We ran HSE06 on Zn2Mo3O8 (space group P3m1, trigonal) and found that its computed least direct gap is 2.97 eV. As measured, Zn2Mo3O8 (P63mc) has a smallest direct gap of 1.9 eV (single crystal, photoelectrochemical photocurrent spectrum). We ran r²SCAN on U2Cu3Al (space group P6_3/mmc, hexagonal) and found that its energy of formation is -0.06 eV per atom. We ran r2SCAN+rVV10 on Tl2ReO2F4 (space group C2/m, monoclinic) and found that its net moment is 0.00 μB per atom. We ran r²SCAN on GdCr2B6 (space group Immm, orthorhombic) and found that its net moment is 0.66 μB per atom. When Rb2Sn2O3 (space group I2_13, cubic) (gap: G0W0, wavelength: 450, thickness: 500) is calculated with r2SCAN+rVV10 with independent particles and G0W0's gap, at 450 nm, the refractive index at 450 nm, if that lies below the direct gap is 2.25 and the birefringence at 450 nm, if that lies below the direct gap is 0.000. We ran r²SCAN on LaVO2N (space group Pna2_1, orthorhombic) and found that its energy of formation is -2.64 eV per atom. When K3Bi2(PO4)3 (space group P6_3/m, hexagonal) is calculated with r²SCAN, the volume is 14.8 Å³ per atom. Experimentally, K3Bi2(PO4)3 (C2/c) has a volume of 14.39 Å³/atom (293 K, diffraction). We ran r2SCAN+U+V (U and V by linear response) on KCo2F6 (space group F-43m, cubic) (element: Co) and found that its largest moment of an atom by r2SCAN+U+V is 3.17 μB. When Ca5TlSi2 (space group I4/mcm, tetragonal) is calculated with r²SCAN, the volume is 28.8 Å³ per atom. When A15 Nb3Al is calculated with r²SCAN, the volume is 17.4 Å³ per atom. When BeGaAlO4 (space group R3m, rhombohedral) is calculated with r²SCAN, the volume is 8.9 Å³ per atom. When Li2SiP2 (space group I-42d, tetragonal) is calculated with r²SCAN, the volume is 17.6 Å³ per atom. We ran r²SCAN on NaY2CuS4 (space group Cmcm, orthorhombic) and found that its net moment is 0.00 μB per atom. We ran r2SCAN+U on SrLaCoMnO6 (space group Cm, monoclinic) and found that its net moment is 0.00 μB per atom. We ran r²SCAN on LuNiGe2 (space group Cmcm) and found that its bulk modulus is 113 GPa. We ran HSE06 on CsCaThF7 (space group Amm2, orthorhombic) and found that its net moment is 0.00 μB per atom.